Compound  Symmetry  Case  Theory  Remark  EA [eV]  experiment
rhombohedral Sb2SeTe2  R3m, #160  ultrathin sheet, 2-layer  r2SCAN+D3(BJ)  doubtful  3.98  -
InAlP2  Pmn21  (100) surface, 4.0 Å film  DFT-HSE06  -  3.39  -
Mg2Pb  Fm-3m  (111) surface, 8.0 Å film  DFT-PBEsol  -  3.33  -
GaS  -  Se_S in a sheet, substituted fraction x = 1/18  DFT-PBE  -  3.97  -
Ga3AlAs3Sb  Cm  (010) surface, 4.1 Å film  vdW-DF  -  3.47  -
HfO2  -  thin film exposing the (100) face, thickness ≈ 10 Å  LAK  -  2.96  -
trigonal ordered Cd0.5Zn0.5S  P3m1, #156  (11-20) surface plane, t_film = 7.9 Å  DFT-PBEsol  -  3.98  -
trigonal Ga3AsSb2  P3m1, #156  (11-20) surface plane, t_film = 4.2 Å  PBE+D3  -  3.79  -
rhombohedral MgCd3ZnTe5  R3m, #160  (11-20) surface plane, t_film = 9.0 Å  DFT-PBEsol  -  3.73  -
monoclinic ordered Mg0.5Zn0.5O  Cm, #8  (010) surface plane, t_film = 8.2 Å  DFT-PBEsol  -  3.66  -
trigonal InGaAlAs3  P3m1, #156  (11-20) surface plane, t_film = 4.1 Å  HSE06@PBE  -  3.37  -
stishovite (SiO2)  P42/mnm  (001) surface, 4.0 Å film  DFT-r2SCAN  -  4.41  SiO2 (phase not stated): electron affinity = 0.9 eV
monoclinic SiGe2N4  P2_1/m, #11  (010) surface plane, t_film = 6.0 Å  WC  -  4.68  -
defect stannite ZnIn2Se4  -  (101) surface plane, t_film = 10.5 Å  PBE+D3(BJ)  -  4.71  -
monoclinic ordered Hf0.5Zr0.5O2  P2_1, #4  (100) surface plane, t_film = 10.1 Å  DFT-PBE  -  3.90  -
tetragonal ordered Sc0.5Al0.5N  P4/mmm, #123  (110) surface plane, t_film = 10.7 Å  HSEsol  -  1.90  -
Ge5Si  Imm2  (100) surface, 6.1 Å film, hydrogen-capped  DFT-PBE  -  3.41  -
rhombohedral InGaPSb  R3m, #160  (11-20) surface plane, t_film = 6.4 Å  DFT-PBE  -  4.64  -
hexagonal Ge3C  P6_3mc, #186  (11-20) surface plane, t_film = 3.7 Å  DFT-PBEsol  -  3.96  -
zinc-blende TiC  -  (110) surface plane, t_film = 8.3 Å  DFT (LDA)  -  3.67  -
orthorhombic GeS  Pnma, #62  ultrathin sheet, 2-layer  LDA+SOC  -  3.75  GeS (Pnma): electron affinity = 4.11 eV (photoemission ionisation energy minus band gap)
InGa2P2As  -  thin film exposing the (100) face, around 8 Å in thickness, indices relative to the ordered structure's axes, outermost As exchanged for Sb  HSE06@PBE  -  3.56  -
trigonal HfNbCrN3  P3m1, #156  (11-20) surface plane, t_film = 9.5 Å  DFT-r2SCAN  doubtful  3.44  -
rhombohedral MoS2  -  ultrathin sheet, 4-layer  DFT-HSE06  doubtful  4.25  MoS2 (P63/mmc): electron affinity = 4 eV